{"formula": "Ta2Co3NiSi4", "sg": "C222", "xc": "MS1", "theoretical E_gap [eV]": 0.00}
{"formula": "PbSn2S3", "sg": "P-3m1", "case": "constrained to the PbSn2Se3 lattice", "xc": "vdW-DF2", "theoretical E_gap [eV]": 0.67}
{"formula": "Sc3YGaN5", "sg": "Imm2", "xc": "rSCAN", "theoretical E_gap [eV]": 0.87}
{"formula": "UCoSn5", "sg": "P4/mmm", "xc": "PBEsol+SOC", "remark": "doubtful", "theoretical E_gap [eV]": 0.00}
{"formula": "YBiIn2O6", "sg": "P-6m2", "xc": "LAK", "theoretical E_gap [eV]": 1.68}
{"formula": "ZnCdHg3S2Te3", "sg": "Pm", "case": "biaxially strained by +0.5% in the (001) plane", "xc": "r2SCAN", "theoretical E_gap [eV]": 0.00}
{"formula": "NaAgTlPO4", "sg": "I-4", "xc": "HSE06", "theoretical E_gap [eV]": 4.06}
{"formula": "RuAl2Mo2C5", "sg": "R3m", "xc": "LAK", "theoretical E_gap [eV]": 0.00}
{"formula": "MnO", "sg": "Cm", "case": "at 8 GPa", "xc": "PBEsol+DMFT", "theoretical E_gap [eV]": 2.08, "measured": "MnO (Fm-3m) at ambient pressure: band gap = 3.9 eV"}
{"formula": "BaY2Hg4", "sg": "Immm", "xc": "HSE06", "theoretical E_gap [eV]": 0.00}
{"formula": "K8NaLi3As4", "sg": "Imm2", "case": "constrained to the K8NaLi3P4 lattice", "xc": "PBEsol", "theoretical E_gap [eV]": 0.43}
{"formula": "C12H12N2Te2", "sg": "P-1", "case": "P = 8 GPa", "xc": "r2SCAN+D3(BJ)", "theoretical E_gap [eV]": 1.10}
{"formula": "Hf3RuRh2", "sg": "P4/mmm", "case": "P = 16 GPa", "xc": "r2SCAN", "theoretical E_gap [eV]": 0.00}
{"formula": "CaZrSi2O7", "sg": "C2", "xc": "HSE06", "theoretical E_gap [eV]": 6.63}
{"formula": "GaLuO3", "sg": "Cmcm", "xc": "HSE06", "theoretical E_gap [eV]": 5.17}
{"formula": "ordered In0.6Al0.4P", "sg": "C2/m", "xc": "r2SCAN", "theoretical E_gap [eV]": 0.00, "measured": "In0.6Al0.4P (alloy, P63mc): band gap = 2.23 eV (nanostructure, 300 K, photoluminescence)"}
{"formula": "super-tetragonal BFO", "xc": "rev-vdW-DF2", "theoretical E_gap [eV]": 0.43}
{"formula": "Li2HPS4", "sg": "P1", "case": "-3% uniaxial strain parallel to [100]", "xc": "HSE06", "theoretical E_gap [eV]": 3.68}
{"formula": "ordered GeS1.5Se0.5", "case": "2D form, constrained to the Sn2S3Se lattice", "xc": "HSEsol", "theoretical E_gap [eV]": 1.21}
{"formula": "Ca2CoPt3", "sg": "C2/m", "xc": "LDA", "theoretical E_gap [eV]": 0.00}
{"formula": "indium(III) antimonide", "sg": "Pmna", "case": "-3% uniaxial strain parallel to [001]", "xc": "HSE06", "theoretical E_gap [eV]": 0.00, "measured": "unstrained InSb (sphalerite, F-43m): band gap = 0.18 eV (at Γ)"}
{"formula": "TiCrP", "sg": "P-62m", "case": "+2.4% biaxial strain parallel to (0001), zero out-of-plane strain", "xc": "HSE06", "theoretical E_gap [eV]": 0.00}
{"formula": "LaMn2", "sg": "Fd-3m", "case": "constrained to the LaAl2 lattice", "xc": "PBEsol+DMFT", "theoretical E_gap [eV]": 0.00}
{"formula": "manganese mononitride", "sg": "I4/mmm", "case": "+2% biaxial strain parallel to (100), zero out-of-plane strain", "xc": "mBEEF", "theoretical E_gap [eV]": 0.00}